DFT results

At the HISS level, GaNbO₄ (Cmcm) shows a calculated smallest direct gap of 6.362 eV.

At the HSE level, Hg4AsP7 (P1) shows an effective mass of electrons of 0.28 m_e.

At the GGA-PBEsol level, In2TeS (Pmn21) (-1% uniaxial strain along [001]) (remark: doubtful: it relaxed to a cell whose proportions differ from the given one's by over 8%; without LO-TO splitting) shows a top zone-centre optical mode of 289 cm-1.

At the PET-MAD-S 1.6+D3(BJ) (machine-learned potential) level, KAgF6 (R-3m) shows a heat of formation of -1.5 eV atom⁻¹.

At the r²SCAN level, BC₂Zr₆ (P-31m) (fixed Zr₆C₂N cell) shows a density of states within about 0.2 eV of the Fermi energy of 0.672 states/eV per atom.

According to r2SCAN+SOC, Al₂AsIn₄N₅ (P3m1) has a volume per atom of 16 Å³ per atom.

In experiments on O2Ti (I41/amd), the thermal conductivity is 13.9 W/(m K) (film, 345 nm, in the basal plane, 295 K, beam-offset time-domain thermoreflectance). In experiments on O2Ti (anatase, I41/amd), the thermal conductivity is 5.7 W/(m K) (300 nm polycrystalline sputtered film, through-thickness, electrical conductivity below 3 S/m, pulsed light heating thermoreflectance). According to GGA-PBEsol, anatase (O₂Ti) has an orientation-averaged phonon thermal conductivity at room temperature of 9.493 W/(m·K), a phonon thermal conductivity κ_ph in the plane normal to c at room temperature of 11.51 W/(m·K) and an isotropic average of the lattice thermal conductivity tensor at room temperature in the absence of isotopic disorder of 9.524 W/(m·K).

At the MN15-L level, TiSn2Se6 (C2/m) (-1.2% uniaxial strain along [010]) shows a calculated band gap E_g of 0.3 eV.

According to MEAM (force field), CoMn₅ (P-62m) has a bulk modulus B of 148 GPa.

Experiment gives S2Sn (hexagonal, P-3m1) a formation enthalpy of -153.6 kJ/mol (298.15 K). According to HSE06+D3(BJ), S₂Sn (R-3m) (remark: doubtful: it includes the strain energy of another functional's geometry) has a heat of formation of -0.6 eV atom⁻¹.

According to LDA+U, Br₂Cl₂Rb₂Zn (I4/mmm) has a calculated smallest direct gap of 2.779 eV.

According to rVV10, CSi₁₃ (I-4m2) has a density of states within about 0.4 eV of the Fermi energy of 0.050 states/eV per atom.

At the r²SCAN level, GePbSi₄ (P3m1) shows a volume per atom of 23 Å³ per atom.

According to r²SCAN, AuPd₂Sn (I-4m2) (fixed AuAg₂Sn cell) has a mean distance to the closest neighbouring atom of 2.951 Å and a mean distance d_avg of the 12 nearest atoms from the Pd site of 2.997 Å.

When CaCu2Sn2 (C2/m) is measured, a = 10.943, b = 4.222, c = 4.834 Å (diffraction, on the paper's own axes). According to r²SCAN, CaCu2Sn2 (C2/m) (-0.5% uniaxial strain along [001]) has a lattice parameter a of 10.94 Å, a b of 4.228 Å, a lattice parameter c of 4.780 Å, a ρ_calc of 6.372 g/cm³, a mean distance to the closest neighbouring atom of 2.665 Å and a shortest center-to-vertex distance in the Ca coordination polyhedron of 3.102 Å.

According to GGA-PBEsol, L12 Fe₃Ge (-1% [111] uniaxial strain) (remark: without LO-TO splitting) has a top zone-centre optical mode of 293 cm-1.